Computed values

tetragonal SbCoO3 (space group P4mm), pressurized to 6 GPa by r2SCAN meta-GGA => D(E) averaged from about 0.2 eV below to about 0.2 eV above EF 0.105 states/eV per atom
hexagonal ZrWS4 (space group P-6m2), biaxial ε∥ = -1.5%, (0001) plane by PBE+D3(BJ) (remark: doubtful: the k-mesh, or the interpolation on it, may be too coarse) => D(E) averaged from about 0.2 eV below to about 0.2 eV above EF 0.164 states/eV per atom
fcc Ir by DFT (PBEsol) => D(E) averaged from about 0.2 eV below to about 0.2 eV above EF 0.958 states/eV per atom, ⟨vF⟩ 7.604 10⁵ m/s, intraband plasma frequency ωp (isotropic average) 10.44 eV, ⟨ρλ⟩ (orientational average) 3.741 10⁻¹⁶ Ω m² [lab value: Ir (Fm-3m): product of resistivity and mean free path 3.8 10⁻¹⁶ Ω m² (film, 295 K, by Fuchs' model, Fuchs-Sondheimer fit of resistivity against thickness)]
tetragonal Co2WMoTa4 (space group P4/mmm) by WC => D(E) averaged from about 0.2 eV below to about 0.2 eV above EF 0.639 states/eV per atom, spin polarization near the Fermi level 45.89 %, highest spin magnetic moment among all atomic sites 1.067 μ_B
hexagonal NbN (space group P6_3mc) by DFT (PBE) => D(E) averaged from about 0.2 eV below to about 0.2 eV above EF 0.296 states/eV per atom, ⟨vF⟩ 3.203 10⁵ m/s, intraband plasma frequency ωp (isotropic average) 2.633 eV, intraband plasma frequency ωp (E ∥ ab) 2.464 eV, c-axis unscreened plasma energy 2.941 eV, ⟨ρλ⟩ (orientational average) 27.17 10⁻¹⁶ Ω m² [lab value: NbN (Fm-3m): plasma energy 9.15 eV (film, Drude-Lorentz fit to a published dielectric function)]
tetragonal Al2CoRh (space group P4/mmm) by r2SCAN meta-GGA => D(E) averaged from about 0.2 eV below to about 0.2 eV above EF 0.260 states/eV per atom, ⟨vF⟩ 4.865 10⁵ m/s, spin polarization near the Fermi level 49.95 %, highest spin magnetic moment among all atomic sites 0.582 μ_B
tetragonal Al2CuPt (space group P4mm) by BLYP => D(E) averaged from about 0.2 eV below to about 0.2 eV above EF 0.358 states/eV per atom, ⟨vF⟩ 7.937 10⁵ m/s
Ti2Ru4IrAl3 (space group P4mm), -2.4% biaxial strain in the (001) plane by r2SCAN meta-GGA (remark: doubtful: the k-mesh, or the interpolation on it, may be too coarse) => D(E) averaged from about 0.2 eV below to about 0.2 eV above EF 0.406 states/eV per atom
monoclinic NbTi4N5 (space group C2/m) by r2SCAN meta-GGA => D(E) averaged from about 0.2 eV below to about 0.2 eV above EF 0.413 states/eV per atom
hexagonal NbZrB4 (space group P6/mmm), in the TiNbB4 lattice by LAK => D(E) averaged from about 0.2 eV below to about 0.2 eV above EF 0.202 states/eV per atom
tetragonal Al3Ag (space group P4/mmm), in the CoAl3 lattice by DFT (PBE) => D(E) averaged from about 0.2 eV below to about 0.2 eV above EF 0.312 states/eV per atom, ⟨vF⟩ 10.52 10⁵ m/s, intraband plasma frequency ωp (isotropic average) 9.433 eV, intraband plasma frequency ωp (E ∥ ab) 10.09 eV, ⟨ρλ⟩ (orientational average) 7.158 10⁻¹⁶ Ω m², ab-plane ρ × λ 6.309 10⁻¹⁶ Ω m²
orthorhombic NbCrS4 (space group Cmmm) by DFT (PBE) => D(E) averaged from about 0.2 eV below to about 0.2 eV above EF 0.473 states/eV per atom, spin polarization near the Fermi level 31.97 %